r2SCAN+rVV10 predicts that Al3B5N8 in Amm2 has a volume per atom of 10.9 Å³ per atom.
DFT (PBE) predicts that ordered Ta$_5$Ge$_{1.5}$Si$_{1.5}$ in Fmm2 has a volume per atom of 16.4 Å³ per atom.
DFT (PBE) predicts that ZrTi7N4 in Amm2 (-3% uniaxial strain along [001]) has a volume per atom of 12.7 Å³ per atom.
DFT (PBEsol) predicts that ordered Hf$_{0.2}$Zr$_{0.8}$O$_2$ in R$\bar{3}$m (at 10 GPa) has a volume per atom of 10.4 Å³ per atom.
DFT (PBEsol) predicts that perovskite rubidium manganese fluoride (+2% biaxial strain in the (001) plane) has a volume per atom of 15.2 Å³ per atom.
DFT (PBE) predicts that Tl$_2$Ag$_2$AsCl in Pmn2$_1$ (-1% uniaxial strain along [001]) has a volume per atom of 29.1 Å³ per atom.
In the lab, unstrained HfO2 (P21/c) shows a volume of 11.53 Å³/atom (diffraction). r2SCAN meta-GGA predicts that HfO2 in P42/nmc (+1.6% uniaxial strain along [100]) has a volume per atom of 11.2 Å³ per atom.
PET-OMAD-S (machine-learned potential) predicts that HfAl$_2$PbO$_6$ in P4/mmm has a volume per atom of 10.1 Å³ per atom.
MACE-MPA-0 (machine-learned potential) predicts that Ti$_2$LaCaO$_6$ in Fm$\bar{3}$m has a volume per atom of 12.1 Å³ per atom.
DFT (PBEsol) gives AgCoRhNb in Pmmm a volume per atom of 14.1 Å³ per atom.
DFT (PBE) predicts that Zn$_4$CdMgO$_6$ in P2/m (+0.8% biaxial strain in the (001) plane) has a volume per atom of 10.8 Å³ per atom.
PET-OMAD-S (machine-learned potential) predicts that Nb$_2$Zr$_2$HfN$_5$ in I4mm has a volume per atom of 11.2 Å³ per atom.
Experiment gives unstrained CdAu (Pm-3m) a volume of 18.30 Å³/atom (diffraction). PET-OMAD-S (machine-learned potential) gives B2 CdAu in Pm$\bar{3}$m (+0.5% biaxial strain in the (110) plane) a volume per atom of 18.3 Å³ per atom.
MACE-MPA-0 (machine-learned potential) gives SnSTe in F-43m a volume per atom of 29.4 Å³ per atom.
r2SCAN meta-GGA predicts that CdZn$_3$S$_2$SeTe in Cm has a volume per atom of 23.9 Å³ per atom.
revPBE gives Ga$_2$In$_2$PSb$_3$ in R3m a volume per atom of 31.7 Å³ per atom.
DFT (PBE) predicts that NbTiSn$_2$O$_6$ in P4/mmm has a volume per atom of 12.9 Å³ per atom.
In the lab, unstrained Sn2Au7Rb4 (R-3m) shows a volume of 29.88 Å³/atom (diffraction). DFT (PBE) gives Sn$_2$Au$_7$Rb$_4$ in R$\bar{3}$m (+0.75% biaxial strain in the (11-20) plane) a volume per atom of 32.0 Å³ per atom.
In the lab, GeSe (Pnma) shows a volume of 22.57 Å³/atom (diffraction). DFT (PBE) predicts that rock-salt GeSe in Fm-3m has a volume per atom of 22.7 Å³ per atom.
DFT (PBEsol) gives ordered CuSe$_{0.5}$Te$_{0.5}$ in P$\bar{6}$m2 a volume per atom of 18.1 Å³ per atom.
DFT-LDA gives HgCdSeTe in P3m1 a volume per atom of 30.6 Å³ per atom.
DFT-LDA gives ordered Ga$_{0.2}$Al$_{0.8}$Sb in Imm2 a volume per atom of 28.3 Å³ per atom.
MACE-MPA-0 (machine-learned potential) predicts that TiW$_2$HfSi$_8$ in Amm2 (remark: doubtful: it relaxed to a cell whose proportions differ from the given one's by over 8%) has a volume per atom of 14.5 Å³ per atom.
DFT (PBEsol) predicts that AlInAsSb in Pm (+2.25% uniaxial strain along [100]) has a volume per atom of 28.9 Å³ per atom.